Simulation summary

r²SCAN+rVV10 predicts that La2TiWS6 (space group P-1) has an average volume per atom of 20.9 Å3/atom. DFT (r2SCAN) gives Nb2Cu2B (space group Cmcm, No. 63) an average volume per atom of 13.1 Å3/atom. r²SCAN+U predicts that Al2VO4 (space group I-42d, No. 122) has an average volume per atom of 9.6 Å3/atom. r²SCAN+rVV10 predicts that Ga6S11 (space group P1, No. 1) (NM calculation) has an average volume per atom of 22.2 Å3/atom. r²SCAN+rVV10 predicts that LiYTeS (space group P3m1, No. 156) has an average volume per atom of 26.1 Å3/atom. DFT (r2SCAN) predicts that Ti2SiN4 (space group Pnma, No. 62) has an average volume per atom of 10.3 Å3/atom. DFT (r2SCAN) gives BaCaSi (space group P4/nmm, No. 129) an average volume per atom of 33.8 Å3/atom. DFT (r2SCAN) gives MgB2N2 (space group R-3m, No. 166) an average volume per atom of 7.2 Å3/atom. r²SCAN+rVV10 predicts that In2Ge2Te5 (space group P1, No. 1) has an average volume per atom of 33.4 Å3/atom. DFT (r2SCAN) predicts that In2Ga3N5 (space group Pna2_1, No. 33) has an average volume per atom of 12.9 Å3/atom. DFT (r2SCAN) gives Bi6IrO12 (space group R-3) an average volume per atom of 14.2 Å3/atom. r²SCAN+rVV10 predicts that Cu3As (space group Cmcm) (no spin) has an average volume per atom of 13.1 Å3/atom. Measurements on Cu3As (P-3c1) find a volume of 13.48 Å³/atom (diffraction).